According to r²SCAN, the (10-10) face of Fe2P-type Pt$_{2}$Ge (5.9 Å thick) has a density of states within about 0.2 eV of the Fermi level of 0.456 states/eV per atom.

According to r²SCAN, a two-dimensional structure of indium monoselenide [R3m] (2 monolayers) has an electron affinity of 4.43 eV. Experimentally, InSe (layered, R3m) has an electron affinity of 4.45 eV (few layers).

According to PBE, Ru$_{3}$Rh [Pmmn] (remark: without LO-TO splitting) has a top optical phonon of 246 cm⁻¹.

According to r²SCAN+rVV10, C49 hafnium digermanide (remark: doubtful: it includes the strain energy of another functional's geometry) has an energy of formation of -0.50 eV per atom.

According to optB88-vdW, In3Se2S [Cm] has a hole mass (harmonic mean over directions) of 0.151 m_e.

At the LDA level, the (110) face of niobium phosphide [I4$_{1}$md] (3.5 Å thick) shows a mean distance to the nearest neighbour of 2.425 Å, a distance between the film's outermost nuclei of 2.744 Å and a shortest distance between two atoms of 2.405 Å.

According to PBE+D3, wurtzite CdS [P63mc] has a calculated widest gap near the Fermi level of 1.095 eV and a calculated gap between filled and empty levels of 1.095 eV. As measured, CdS (P63mc) has a band gap of 2.4 eV (greenockite).

At the PBE level, a (001) film of InAs (about 14 Å thick, with P for the outermost As) shows a mean distance to the nearest neighbour of 2.765 Å, a height between the outermost atoms of 11.40 Å and a distance from a replaced site to the nearest atom of the rest of the film of 2.690 Å.